GaAlN2 [P3m1], +1% [0001] uniaxial strain | GGA-PBEsol | frequency of the lowest Γ-point optical mode (negative values denote imaginary frequencies): 180.4 cm⁻¹ | orientationally averaged electronic relative permittivity εr,∞: 5.156 | n∞ (orientational average): 2.271 | refractive index difference ne − no: 0.048 [measured: Al0.5Ga0.5N (alloy, P63mc): electronic permittivity = 4.4 (film, in the basal plane, infrared ellipsometry)]
boron subphosphide [R-3m], external pressure of 6 GPa | GGA-PBE | frequency of the lowest Γ-point optical mode (negative values denote imaginary frequencies): 329.2 cm⁻¹
Pb7SnS4Se4 [Cmmm] | GGA-PBE | frequency of the lowest Γ-point optical mode (negative values denote imaginary frequencies): -96.48 cm⁻¹
GaAlAsSb [R3m] | r2SCAN+rVV10 | frequency of the lowest Γ-point optical mode (negative values denote imaginary frequencies): 58.60 cm⁻¹
Zn3HgS3Se [Pm] | PET-OMat-S+D3(BJ) (machine-learned potential) | frequency of the lowest Γ-point optical mode (negative values denote imaginary frequencies): 14.19 cm⁻¹
AuIn4 [C2/m] | PET-OMat-S (machine-learned potential) | frequency of the lowest Γ-point optical mode (negative values denote imaginary frequencies): 28.48 cm⁻¹
ZrCoSi2 [P4/mmm] | GGA-PBE | frequency of the lowest Γ-point optical mode (negative values denote imaginary frequencies): -80.05 cm⁻¹
gallium(II) sulfide [P6_3mc], [1-100]–[11-20] shear strain: +2.25% | PBE+D3(BJ) | frequency of the lowest Γ-point optical mode (negative values denote imaginary frequencies): 15.21 cm⁻¹ | orientationally averaged electronic relative permittivity εr,∞: 6.540 | n∞ (orientational average): 2.557 [measured: unstrained GaS (P63/mmc): refractive index = 2.715 (at 633 nm); unstrained GaS (hexagonal, P63/mmc): electronic permittivity = 6.7 (in the basal plane)]
HfNiSi [F-43m], at 4 GPa | GGA-PBE | frequency of the lowest Γ-point optical mode (negative values denote imaginary frequencies): 245.9 cm⁻¹ | refractive index difference ne − no: 0.000
Ge3Si [P3m1] | GFN1-xTB (tight binding) | frequency of the lowest Γ-point optical mode (negative values denote imaginary frequencies): 55.15 cm⁻¹
PbHgTe2 [R-3m] | PET-MAD-S 1.6 (machine-learned potential) | frequency of the lowest Γ-point optical mode (negative values denote imaginary frequencies): 35.15 cm⁻¹
Al2NP [R3m] | DFT-LDA | frequency of the lowest Γ-point optical mode (negative values denote imaginary frequencies): 154.1 cm⁻¹
bismuth triiodide, nanosheet | PET-OMAD-S (machine-learned potential) | frequency of the lowest Γ-point optical mode (negative values denote imaginary frequencies): 22.34 cm⁻¹
WMoS4 [P-6m2] | PBE+D3(BJ) | frequency of the lowest Γ-point optical mode (negative values denote imaginary frequencies): 32.83 cm⁻¹ | orientationally averaged electronic relative permittivity εr,∞: 12.18 | n∞ (orientational average): 3.489
InB2N2P [P3m1] | GGA-PBEsol | frequency of the lowest Γ-point optical mode (negative values denote imaginary frequencies): 118.1 cm⁻¹
BaSrTiSnO6 [Pmmm] | PET-OMat-S+D3(BJ) (machine-learned potential) | frequency of the lowest Γ-point optical mode (negative values denote imaginary frequencies): -244.3 cm⁻¹